Ag3SeH [Pm-3m, cubic] was studied in PET-MAD-S 1.6 (machine-learned potential), where its formation energy equals 0.08 eV atom⁻¹.
Ti4GeC2Se [P-6m2] was studied in PET-MAD-S 1.6 (machine-learned potential), where its lowest zone-center optical phonon frequency (negative if imaginary) equals 101.3 1/cm.
ZrAl6 [Fm-3m, cubic] was studied in OFR2 (remark: doubtful), where its N(E) within ~0.2 eV of EF equals 0.470 states/eV per atom.
FeNi9Cu2 [P4/mmm, tetragonal] (+1.2% [001] uniaxial strain) was studied in PBEsol, where its magnetization M equals 0.61 Bohr magnetons per atom.
Within PBEsol, MoFe2Ge [Ama2] is found to have a N(E) within ~0.2 eV of EF of 0.855 states/eV per atom, a spin polarization near the Fermi level of -6.45 % and a max. atomic spin moment ms of 2.214 μ_B.
Within r²SCAN-L, MgCdSe2 [P-3m1, trigonal] is found to have a cell volume per atom of 21.9 Å³/atom.
C4H4GaI3N2 [P-1] (-1.2% biaxial strain in the (010) plane) was studied in r²SCAN+D3(BJ), where its cell volume per atom equals 19.1 Å³/atom. In the lab, unstrained C4H4GaI3N2 (P-1) shows a volume of 19.56 Å³/atom (123 K, diffraction).
Within HSE06, Nb2V2B3 [C2/m, monoclinic] is found to have a formation energy of -0.51 eV atom⁻¹.
C7H5N3O6 [P-1, triclinic] was studied in LDA, where its directionally averaged hole effective mass (harmonic mean) equals 4.097 m0.
Within MS-PBEl, B2 PdAl [Pm-3m] (+1.6% biaxial strain in the (001) plane) is found to have a N(E) within ~0.2 eV of EF of 0.315 states/eV per atom and a mean magnitude of the group velocity on the Fermi surface of 10.49 10⁵ m/s.
Li5PS4Cl2 [Amm2] (-1.5% uniaxial strain along [010]) was studied in r2SCAN, where its calculated band-gap energy equals 2.94 eV.
Within r²SCAN+D3(BJ), NbMo3Se7Te [P3m1] (-1% biaxial strain in the (0001) plane) is found to have a calculated band-gap energy of 0.00 eV.
Within SCAN, Mg2ZrPbO6 [R3] (+3% biaxial strain in the (0001) plane) is found to have a calculated minimum vertical band gap of 2.337 eV.
La3ScPt4 [P4/mmm] was studied in r2SCAN (remark: without LO-TO splitting), where its highest phonon wavenumber at q = 0 (without LO–TO splitting) equals 228 1/cm.
Within TASK, Ruddlesden-Popper Ba2SnO4 [I4/mmm] is found to have a calculated band-gap energy of 4.29 eV.
Ba2NiPtO6 [P3m1, trigonal] was studied in r2SCAN (remark: doubtful), where its directionally averaged hole effective mass (harmonic mean) equals 2.539 m0.
ScNbO4 [C2/c, monoclinic] was studied in G0W0+BSE, where its Eb^exc of the direct-exciton ground state equals 0.801 eV and its RI at 589 nm (incl. excitons) equals 2.293.
Within PBEsol, SrMg2Pt [Cmcm, orthorhombic] is found to have a lowest zone-center optical phonon frequency (negative if imaginary) of 54.30 1/cm.
Within HSE06, Ca3ZnO [Pm-3m, cubic] is found to have a N(E) within ~0.2 eV of EF of 0.440 states/eV per atom and a single-crystal elastic constant C44 of 46.89 GPa.
KGdSSe [R3m] (on the lattice of KLaSSe) was studied in r2SCAN, where its magnetization M equals 1.75 Bohr magnetons per atom.
Within SevenNet-l3i5 (machine-learned potential), Cd2LaNi [Cmcm, orthorhombic] (+1.5% [010] uniaxial strain) is found to have a strain-induced change in total energy of 0.691 meV/atom and a σ (uniaxial, tension positive) of 0.648 GPa.
Within HSE06, GaBN2 [P3m1, trigonal] (-1% biaxial strain parallel to (0001)) is found to have a calculated minimum vertical band gap of 4.708 eV and a directionally averaged hole effective mass (harmonic mean) of 0.699 m0.
Within LDA, Cs3Au2I [P4/mmm, tetragonal] is found to have a lowest zone-center optical phonon frequency (negative if imaginary) of 31.59 1/cm.
Within revTPSS, KLiSn4Cl10 [I422, tetragonal] (under 3 GPa) is found to have a calculated minimum vertical band gap of 2.878 eV.